Simulation summary

When tetragonal BaCu2O2 (barium copper oxide) (I41/amd) (biaxially strained by +1.5% in the (110) plane) is calculated with HSE06 hybrid DFT, the volume is 16.8 Å³/atom. Measurements on unstrained BaCu2O2 (I41/amd) find a volume of 16.48 Å³/atom (diffraction).

We ran DFT (PBEsol) on orthorhombic SiO2 (P212121) and found that its volume is 14.9 Å³/atom. Measurements on it find a volume of 15.57 Å³/atom (diffraction).